Calculated properties

GaTe, sheet, +1% biaxial strain in its plane
functional: r²SCAN+rVV10
electron affinity: 3.79 eV

ordered PdTe0.5Se0.5S [P2_1]
functional: DFT (LDA)
density of states within about 0.4 eV of the Fermi level: 0.188 states/eV per atom

Ba2LaLi3O7 [Pmmm]
functional: DFT-PBEsol
volume: 13.5 Å³/atom

ordered Si0.5Ge0.25Sn0.25 [P-6m2], +2.4% biaxial strain in the (0001) plane
functional: PET-MAD-S 1.6 (machine-learned potential)
energy relative to the unstrained cell: 12.03 meV/atom
mean in-plane stress, positive in tension: 3.190 GPa

FeIr2Ni [P4/mmm]
functional: DFT-r2SCAN
remark: not the ground state; doubtful
net magnetic moment: 0.48 μB/atom

La2O2Se (lanthanum oxyselenide) [P-3m1]
functional: DFT-PBEsol
lattice constant a: 4.046 Å
lattice constant c: 7.093 Å
density: 6.421 g/cm³
mean distance to the nearest neighbour: 2.531 Å
experimental value: a = 4.07, c = 7.124 Å (hexagonal La2O3 type)

AgCu2Au [P3m1], -1.2% biaxial strain in the (10-10) plane
functional: revPBE
remark: doubtful
energy relative to the unstrained cell: 2.038 meV/atom

SiSn [P63mc], +2% uniaxial strain along [1-100], other dimensions held
functional: DFT-PBEsol
energy relative to the unstrained cell: 3.704 meV/atom
uniaxial stress, positive in tension: 2.160 GPa

TiNb6N7 [R-3m]
functional: LAK
volume: 11.1 Å³/atom

Mg2ZnO3 [P-3m1], -1.6% biaxial strain in the (0001) plane
functional: DFT-PBEsol
volume: 9.2 Å³/atom

SnWS2Se2 [P3m1]
functional: PBE+D3(BJ)
formation energy: -0.36 eV/atom

ordered In0.75Al0.25N [Pm], -0.75% uniaxial strain along [010]
functional: GFN1-xTB (tight binding)
volume: 16.0 Å³/atom

InGa5NSb5 [Pmm2]
functional: PET-OMat-S (machine-learned potential)
lowest optical phonon at the zone centre (negative if imaginary): -127.6 cm⁻¹

cubic AlV2O4, started as Fd-3m
functional: DFT-r2SCAN
density of states within about 0.4 eV of the Fermi level: 0.433 states/eV per atom
spin polarisation near the Fermi level: 99.48 %
largest spin moment on one atom: 2.247 μB

CuScCl4 [P2/m]
functional: PET-OMAD-S+D3(BJ) (machine-learned potential)
lowest optical phonon at the zone centre (negative if imaginary): -63.68 cm⁻¹

calcite-type ScBO3 [R-3c]
functional: DFT-PBEsol
remark: without LO-TO splitting
highest zone-center phonon frequency: 1220 cm-1

antifluorite magnesium germanide
functional: DFT-PBE
lowest optical phonon at the zone centre (negative if imaginary): 209.0 cm⁻¹

TaMoC2 [P-3m1]
functional: DFT-PBE
density: 11.22 g/cm³
mean distance to the nearest neighbour: 2.233 Å
lattice constant a: 3.006 Å
lattice constant c: 5.691 Å
mean distance from the Mo site to its 6 nearest neighbours: 2.221 Å

LiPd2Mg [Fm-3m]
functional: DFT-PBE
density: 6.828 g/cm³
mean distance to the nearest neighbour: 2.681 Å
lattice constant a: 6.192 Å
mean distance from the Mg site to its 8 nearest neighbours: 2.681 Å

Y3Sc2AlN6 [P3m1], -2.4% uniaxial strain along [11-20]
functional: DFT-PBE
volume: 12.5 Å³/atom

ordered In0.75Ga0.25Se [Cm]
functional: PBE+D3(BJ)
shortest distance from Se to its first shell of neighbours: 2.484 Å
longest distance from Se to its first shell of neighbours: 2.682 Å

Bi2S3, sheet, +3.6% biaxial strain in its plane
functional: DFT-PBE
electron affinity: 5.75 eV

Cd3Pb5O8 [Imm2]
functional: PBE+D3(BJ)
calculated band gap: 1.34 eV

Na6O2BrI [P4/mmm]
functional: DFT (LDA)
hole mass (harmonic mean over directions): 1.227 m_e

ordered Cd0.5Zn0.5F2 [Cmmm]
functional: DFT-PBEsol
lattice constant a: 6.953 Å
lattice constant b: 6.997 Å
lattice constant c: 3.290 Å
density: 5.266 g/cm³
mean distance to the nearest neighbour: 2.061 Å

GeSc2Se2Te2 [I-4m2], -0.8% biaxial strain in the (001) plane
functional: DFT (LDA)
volume: 24.6 Å³/atom

NbVO5 [Cm], at 16 GPa
functional: DFT-PBEsol
hole mass (harmonic mean over directions): 1.776 m_e

ordered In0.375Ga0.375Al0.25As [P3m1]
functional: DFT-PBEsol
calculated band gap: 0.00 eV

ordered Hf0.25Ti0.75S2 [P-4m2]
functional: GFN1-xTB (tight binding)
remark: doubtful: the gap is so narrow that the bands may be crossed or inverted
calculated smallest direct gap: 0.163 eV

cubic spinel CuRh2O4
functional: DFT-r2SCAN
density of states within about 0.4 eV of the Fermi level: 0.567 states/eV per atom
spin polarisation near the Fermi level: -56.98 %
largest spin moment on one atom: 0.374 μB
experimental value: CuRh2O4 (I41/amd): ordered moment 0.56 μB (for Cu, reduced by quantum fluctuations, at 4 K, by neutron diffraction, on a powder)

Fe3Co2Ni [P2/m], -1% biaxial strain in the (100) plane
functional: MEAM (force field)
energy relative to the unstrained cell: 2.807 meV/atom
mean in-plane stress, positive in tension: -3.956 GPa

ordered Mg0.25Cd0.5Zn0.25S [P3m1], +0.8% uniaxial strain along [11-20]
functional: mBJ
mean electron effective mass: 0.32 m_e